LDA gives ordered Cd0.25Zn0.75Te0.5Se0.5 (Pmm2, #25) a volume of 25.7 Å³ per atom.

HSE06 gives Na2LiN9 (C2/m, #12) a calculated band gap of 5.28 eV.

HSE06 predicts that CuPN2 (I-42d) (-1.2% uniaxial strain along [001]) has a calculated band gap of 3.26 eV.

PET-MAD-S 1.6 (machine-learned potential) gives ScPdSn (P63mc, #186) a bulk modulus of 87 GPa.

HSE06 predicts that KTl2InF4 (Pm) has a calculated smallest direct gap of 3.099 eV.

N12 gives MgSc2InN (P4/mmm, #123) a calculated band gap of 0.00 eV.

r²SCAN gives Au3Ag2 (C2/m, #12) (remark: without LO-TO splitting) a highest zone-center phonon of 148 cm⁻¹.

LDA (VWN) predicts that Ta3Cr (P4/mmm, #123) has a calculated band gap of 0.00 eV.

PET-OMAD-S (machine-learned potential) predicts that BaY2O4 (Fd-3m, #227) (remark: without LO-TO splitting) has a highest zone-center phonon of 548 cm⁻¹.

LDA gives CaAuGaAl2 (I4mm, #107) a density of states within about 0.2 eV of the Fermi level of 0.328 states/eV per atom.

PET-OMat-S (machine-learned potential) predicts that CoAlGe (P4/nmm, #129) ((110)-plane biaxial strain: +2%) (remark: without LO-TO splitting) has a highest zone-center phonon of 320 cm⁻¹.

PBEsol gives CaAl2S4 (Cccm, #66) an electron effective mass of 0.80 electron masses.

LDA gives MoNi5 (P-62m, #189) a volume of 10.8 Å³ per atom.

PBEsol predicts that Pt3Cu (Cmmm) has an electron-phonon coupling constant λ of 0.257 and an electrons' mean free path at 300 K of 11.73 nm.

r²SCAN predicts that bcc V (uniaxial ε_[111] = +1.5%, ε⊥ = 0) (remark: doubtful) has a phonon-limited resistivity at 300 K of 34.0 μΩ cm. In experiments on unstrained V (Im-3m), the resistivity is 19.9 μΩ cm (295 K, residual resistivity subtracted).

PBEsol predicts that LaPt2Mg2 (P4/mmm, #123) has a volume of 20.8 Å³ per atom.

PBEsol predicts that ordered In0.25Ga0.75As0.25Sb0.75 (Pm, #6) has a volume of 28.5 Å³ per atom.

HSE06+D3 predicts that BiSeBr (P63mc) (+0.75% biaxial strain in the (0001) plane) has a calculated smallest direct gap of 2.021 eV, an energy relative to the unstrained cell of 0.731 meV/atom and a mean in-plane stress, positive in tension of 0.487 GPa. Measurements on BiSeBr (Pnma) find a smallest direct gap of 1.54 eV (film, room-temperature photoluminescence peak).

LDA predicts that MnCr2Te4 (P-1) has a density of states within about 0.4 eV of the Fermi level of 0.488 states/eV per atom and a largest spin moment on one atom of 4.059 μB.

optB88-vdW gives In4NAs3 (R3m, #160) ((0001)-plane biaxial strain: -0.8%) a volume of 26.2 Å³ per atom.

LDA predicts that AgHfVO5 (C2/c, #15) (remark: doubtful) has a hole mass (harmonic mean over directions) of 5.151 m_e.

vdW-DF-cx predicts that LiZrPdAl (F-43m, #216) has a lowest optical phonon at the zone centre (negative if imaginary) of 190.3 cm⁻¹.

AM05 predicts that Cd3STe2 (Imm2) (-3% biaxial strain in the (001) plane) (remark: without LO-TO splitting) has a highest zone-center phonon of 280 cm⁻¹.

r²SCAN gives Li2Ga (Cmcm, #63) (+2% uniaxial strain parallel to [010]) a lattice constant a of 4.497 Å, a lattice constant b of 9.569 Å, a lattice constant c of 4.301 Å, a density of 3.001 g/cm³, a mean distance to the nearest neighbour of 2.644 Å and a shortest distance from Ga to its first shell of neighbours of 2.587 Å. When Li2Ga (Cmcm) is measured, a = 4.562, b = 9.542, c = 4.364 Å (X-ray diffraction, on the paper's own axes).